| Crystal | Space group | Case | Theory | Remark | Result | expt. |
|---|---|---|---|---|---|---|
| cubic LiNiCuGe | F-43m | - | DFT-r2SCAN | - | compression modulus 125 GPa | - |
| tetragonal Na3RhH4 | I4/mmm | - | G0W0@r²SCAN, before the exciton | - | computed fundamental gap from G0W0 without electron–hole interaction 1.88 eV | - |
| tetragonal FeReO5 | P4/n | - | DFT-r2SCAN | - | V/N 12.9 Å³ per atom | - |
| tetragonal Rb2PdCl4 | P4/mmm | - | HSEsol | - | formation energy -1.57 eV per atom | - |
| rhombohedral ReOs9 | R3m | - | DFT-r2SCAN | - | V/N 14.1 Å³ per atom | - |
| orthorhombic Na3V4O8 | Pmm2 | - | DFT-r2SCAN | - | formation energy -2.45 eV per atom | - |
| orthorhombic VN2Br2 | Immm | - | HSE06+D3 | - | magnetic moment 0.00 μB/atom | - |
| orthorhombic Y3Mn2N5 | Immm | - | DFT-r2SCAN | - | compression modulus 175 GPa | - |
| NeVOF2 | P4mm | bands: r2scan | DFT-r2SCAN | - | bandwidth W of the frontier d manifold 5.46 eV; maximum hopping amplitude t_max of the frontier d bands 0.551 eV; frontier d-level spread 3.12 eV | - |
| orthorhombic Si3O5F2 | Ama2 | - | r²SCAN, of the electrons alone, at long wavelengths | - | refr. index 1.272; birefringence Δn 0.031 | - |
| cubic Rb2NaMoF6 | Fm-3m | - | r²SCAN+U | the magnetic order is undecided | magnetic moment 0.30 μB/atom | - |
| CsAuO | Pnma | - | r²SCAN+rVV10 | - | modulus of elasticity in shear 6 GPa; Young modulus 16 GPa | - |
| cubic Tl3AsO4 | I-43m | - | DFT-r2SCAN | - | theoretical density 8.02 g cm⁻³; formation energy with respect to competing phases 130 meV atom⁻¹; E_coh per atom 3.62 eV per atom | - |
| hexagonal LuNi2Be3 | P6/mmm | - | DFT-r2SCAN | - | computed bandgap energy 0.00 eV | - |
| rhombohedral Cs2LiInH6 | R-3m | - | DFT-r2SCAN | - | V/N 16.7 Å³ per atom | - |
| orthorhombic Li2CrHO2 | Immm | - | DFT-r2SCAN | - | theoretical density 3.34 g cm⁻³; formation energy with respect to competing phases 18 meV atom⁻¹; E_coh per atom 4.21 eV per atom | - |
| triclinic Gd3AuO6 | P-1 | - | DFT-r2SCAN | - | magnetic moment 0.00 μB/atom | - |
| KCuO | Cmcm | - | DFT-HSE06 | - | formation energy -1.00 eV per atom | - |
| tetragonal Ba2LaTi2O7 | I4/mmm | - | DFT-r2SCAN | - | formation energy -3.39 eV per atom | - |
| CuPaN2 | R-3m | - | DFT-HSE06 | - | computed lowest direct bandgap 2.96 eV | - |
| LiMnO2 | P1 | - | DFT-r2SCAN | - | V/N 8.9 Å³ per atom | LiMnO2 (Pmmn): volume = 9.24 Å³/atom (diffraction) |
| wurtzite CoO | P63mc | - | r²SCAN+U | - | lowest energy among non-FM spin configurations, referenced to FM -55.7 meV per magnetic atom | - |
| rhombohedral VO | R-3m | - | PBE+U | - | magnetic moment 0.00 μB/atom | - |
| tetragonal Cs2WCl4F2 | I4/mmm | - | r²SCAN+rVV10 | - | theoretical density 4.11 g cm⁻³; formation energy with respect to competing phases 75 meV atom⁻¹; E_coh per atom 3.99 eV per atom | - |